Simulation summary

Calculations on CsCl-type YTl [#221] with DFT-LDA yield an average volume per atom of 25.0 A^3/atom. Measurements on it find a volume of 26.39 Å³/atom (diffraction).

Calculations on CdHgS2 [P3m1] (at 4 GPa) with PET-OMAD-S (machine-learned potential) yield an average volume per atom of 23.6 A^3/atom.

Calculations on cubic TlH₃ [#221] with DFT-LDA yield an average volume per atom of 14.5 A^3/atom.

With DFT (PBE), we obtain for fluorite-type AuGa₂ (uniaxial [001] strain of +1.5%) an average volume per atom of 19.9 A^3/atom. In the lab, unstrained AuGa2 (Fm-3m) shows a volume of 18.57 Å³/atom (diffraction).